Simulation summary

FeNb2O9Sr3 (P-3m1); PBEsol; lowest zone-center optical phonon frequency (negative if imaginary): -52.83 cm^-1
Ti8NiHg3 (P4/mmm); r2SCAN+rVV10; heat of formation: -0.17 eV per atom
LuZnSn (P63/mmc); PBEsol; mass density: 9.628 g/cm³; average nearest-neighbor distance: 2.815 angstrom; a-axis length: 4.588 angstrom; lattice parameter c: 6.795 angstrom; mean bond length between the Lu site and its 14 nearest neighbours: 3.182 angstrom
Mn2NiPd (P4/nmm); PBEsol (remark: not the ground state); cell volume per atom: 12.5 A^3/atom
AlAs8Ga3In4 (P-4m2), at the lattice parameters of In4Ga3AlSb8; PBEsol (remark: doubtful); k (589 nm): 1.995; index of refraction at 193 nm: 0.820
FeInMnV (F-43m), at the lattice parameters of VMnFeAl; r2SCAN (remark: doubtful); density of states N(E) averaged over approximately EF ± 0.2 eV: 0.828 states/eV per atom; average band velocity magnitude at EF: 2.289 10⁵ m/s; spin polarization around the Fermi energy: -30.77 %; highest spin magnetic moment among all atomic sites: 3.260 Bohr magnetons
BaO6SrZr2 (Imm2), uniaxially strained by +1% along [100]; r2SCAN (remark: doubtful); hole effective mass mh* harmonically averaged over directions: 2.390 m_e
B2 AgCd, +1.5% (001) biaxial strain; PBEsol; cell volume per atom: 18.2 A^3/atom; vs experimental value: unstrained AgCd (Pm-3m): volume = 18.46 Å³/atom (diffraction)
cubic titanium disulphide (Fd-3m); GFN1-xTB (tight binding); cell volume per atom: 18.8 A^3/atom; vs experimental value: TiS2 (C2/m): volume = 39.12 Å³/atom (diffraction)
YbCo2Ga2 (I4/mmm), -2% biaxial strain in the (001) plane; MN12-SX; density of states N(E) averaged over approximately EF ± 0.2 eV: 0.524 states/eV per atom
AuBa2Pt3Sn4 (P-4m2); r2SCAN; calculated VBM–CBM gap: 0.00 eV
AlCu3Nb (Cmcm), uniaxially strained by -0.75% along [001]; r2SCAN; a-axis length: 4.144 angstrom; cell length b: 15.70 angstrom; lattice parameter c: 4.128 angstrom; mass density: 7.679 g/cm³; average nearest-neighbor distance: 2.559 angstrom; smallest first-neighbour distance of niobium: 2.627 angstrom
Zr3O (P6322), +0.5% biaxial strain in the (0001) plane; r2SCAN; a-axis length: 5.680 angstrom; lattice parameter c: 5.179 angstrom; mass density: 6.649 g/cm³; average nearest-neighbor distance: 2.278 angstrom; smallest first-neighbour distance of oxygen: 2.278 angstrom; longest O–X distance (X = first-shell neighbor): 2.278 angstrom; vs experimental value: Zr3O (P6322): a = 5.617, c = 5.185 Å (powder, doped, neutron diffraction)
AuRhO2 (P63/mmc); SevenNet-0 (machine-learned potential); G_VRH: 28.94 GPa; VRH Young's modulus: 81.84 GPa; C11: 169.3 GPa; C12: 122.8 GPa; C13: 159.7 GPa; C33: 331.0 GPa
AlCl6Cs2Tl (Fm-3m); PET-OMAD-S+D3(BJ) (machine-learned potential); cell volume per atom: 28.9 A^3/atom
Na2InScSe4 (I-4); PBEsol; cell volume per atom: 29.6 A^3/atom
AuS3SrY (C2/m); WC (remark: doubtful: it includes the strain energy of another functional's geometry); heat of formation: -1.60 eV per atom
Co5Ta (P-62m); PBEsol; total magnetic moment per atom: 0.68 Bohr magnetons per atom
NiO2 (Fm-3m); LDA; density of states N(E) averaged over approximately EF ± 0.2 eV: 0.762 states/eV per atom; average band velocity magnitude at EF: 2.654 10⁵ m/s
AlCo7RuTa3 (P3m1); HSE06; total magnetic moment per atom: 1.20 Bohr magnetons per atom
Zr3Rh2PdAlIn2 (Amm2), -1% biaxial strain in the (001) plane; HSE06; calculated VBM–CBM gap: 0.00 eV
Pb2MoWO8 (I-4); AM05 (remark: doubtful: it includes the strain energy of another functional's geometry); heat of formation: -1.85 eV per atom
Co3V (Pm-3m); HSE06; density of states N(E) averaged over approximately EF ± 0.2 eV: 0.296 states/eV per atom; average band velocity magnitude at EF: 5.112 10⁵ m/s
YGa3Al2N6 (C222); r2SCAN; average electron effective mass: 0.25 m_e
O6PbSr2Ti (R-3); GW (G0W0 from r2SCAN); calculated direct gap Eg,dir: 3.267 eV
Li2MnZrSe4 (P2/m), spins alternating (010) planes; SOGGA; total magnetic moment per atom: 0.00 Bohr magnetons per atom
K4Au2PBi (Amm2); HSE06; calculated direct gap Eg,dir: 1.568 eV
As2NaO7Sc (C2), +1% (001) biaxial strain; HSE06; a-axis length: 7.047 angstrom; cell length b: 8.877 angstrom; lattice parameter c: 4.804 angstrom; mass density: 3.730 g/cm³; average nearest-neighbor distance: 1.773 angstrom; smallest first-neighbour distance of arsenic: 1.668 angstrom; vs experimental value: As2NaO7Sc (C2): a = 6.959, b = 8.712, c = 4.817 Å (single crystal, 293 K, single-crystal X-ray diffraction, on the paper's own axes)
Pt2P (P4/mmm); r2SCAN; density of states N(E) averaged over approximately EF ± 0.4 eV: 0.360 states/eV per atom
Mg3Zn3S4Se2 (P3m1), +1% uniaxial strain along [1-100]; PET-MAD-S 1.6 (machine-learned potential); cell volume per atom: 22.3 A^3/atom
Ge2SnTe4 (C2/m); PBEsol; density of states N(E) averaged over approximately EF ± 0.2 eV: 0.375 states/eV per atom
BaRu2BiP (I4mm); PBEsol; C33: 62.30 GPa; C44: 34.87 GPa; Poisson's ratio νH in the Hill approximation: 0.295; longitudinal sound speed in the polycrystalline material: 3.679 km s⁻¹; speed of sound (shear waves, polycrystal): 1.985 km s⁻¹; ΘD (elastic): 234.2 K